Calculated properties

TiSr₂N₂Br₂ (I4/mmm), +1.6% uniaxial strain along [001] by LAK → mean atomic volume 20.9 Å³/atom
ferrotapiolite (ferrous tantalate), spins alternating (001) planes by r2SCAN meta-GGA → mean atomic volume 11.6 Å³/atom [measured: FeTa2O6 (P42/mnm): volume 11.58 Å³/atom (diffraction)]
B₃Al₃N₅P (P3m1) by PET-MAD-S 1.6 (machine-learned potential) → mean atomic volume 9.4 Å³/atom
PbSrGeO₄ (P2₁2₁2₁), +0.75% biaxial strain in the (010) plane by DFT (PBE) → mean atomic volume 16.5 Å³/atom
ZrSi4C3Ge2 (R3m), at 6 GPa by DFT (PBEsol) (remark: doubtful: the cells may differ in a second way, such as a distortion that only some of them made, so their differences needn't come from the stated change) → mean atomic volume 13.4 Å³/atom
cubic lead(II) titanate, at 3 GPa by RPBE → mean atomic volume 12.6 Å³/atom [measured: PbTiO3 (P4mm) at ambient pressure: volume 12.66 Å³/atom (90 K, diffraction)]
MoHfN₂ (P6̄m2) by DFT (PBEsol) → mean atomic volume 10.7 Å³/atom
Ru₆LiP₄ (P6̄m2) by r2SCAN meta-GGA → mean atomic volume 13.5 Å³/atom
cubic spinel trigermanium tetranitride, +0.75% biaxial strain in the (001) plane by PET-MAD-S 1.6 (machine-learned potential) → mean atomic volume 10.0 Å³/atom
PdNi3SiGe3 (Pm) by PET-OMat-S (machine-learned potential) → mean atomic volume 14.0 Å³/atom
ZnSiN2 (R3m), +2.4% biaxial strain in the (0001) plane by PET-OMat-S+D3(BJ) (machine-learned potential) → mean atomic volume 10.9 Å³/atom
4H-zinc monosulfide, -1.5% biaxial strain in the (0001) plane by Stillinger-Weber (force field) → mean atomic volume 19.5 Å³/atom [measured: unstrained ZnS (4-layer polytype, P63mc): volume 19.81 Å³/atom (diffraction)]
ZnSnCd₂O₄ (P4mm) by MACE-MPA-0 (machine-learned potential) (remark: doubtful: it relaxed to a cell whose proportions differ from the given one's by over 8%) → mean atomic volume 14.2 Å³/atom
PdPtSi (I4̄m2) by DFT (PBEsol) → mean atomic volume 15.2 Å³/atom
Rh₂YSi₂ (I4/mmm), at 6 GPa by MACE-MPA-0 (machine-learned potential) → mean atomic volume 16.0 Å³/atom
V₂FeRb₂O₇ (P4̄2₁m) by PBE+U → mean atomic volume 19.2 Å³/atom
SnVSe₄ (P2/m), -4.5% uniaxial strain along [010] by rVV10 → mean atomic volume 23.8 Å³/atom
CuIn4 (I4/mmm), -3% uniaxial strain along [100] by PET-OMAD-S (machine-learned potential) → mean atomic volume 21.9 Å³/atom
ZrHf₃S₅Se₃ (Cm), +1% biaxial strain in the (100) plane by r2SCAN+D3(BJ)-ATM → mean atomic volume 24.2 Å³/atom
ordered Cd₀.₂₅Zn₀.₇₅O (Cm) by DFT (PBEsol) → mean atomic volume 12.8 Å³/atom
cinnabar-type mercury(II) selenide, +1% biaxial strain in the (0001) plane by SevenNet-l3i5+D3(BJ) (machine-learned potential) → mean atomic volume 26.4 Å³/atom [measured: unstrained HgSe (F-43m): volume 28.07 Å³/atom (diffraction)]
HgZn5S6 (Pm) by Stillinger-Weber (force field) → mean atomic volume 20.7 Å³/atom
Zn₂Cd₃S₃Se₂ (R3m), -1.5% uniaxial strain along [1-100] by PET-OMAD-S (machine-learned potential) → mean atomic volume 23.6 Å³/atom
carborundum (SiC) (P6₃/mmc), -2% uniaxial strain along [11-20] by DFT (PBE) → mean atomic volume 8.4 Å³/atom [measured: unstrained SiC (27-layer polytype, R3m): volume 10.34 Å³/atom (diffraction)]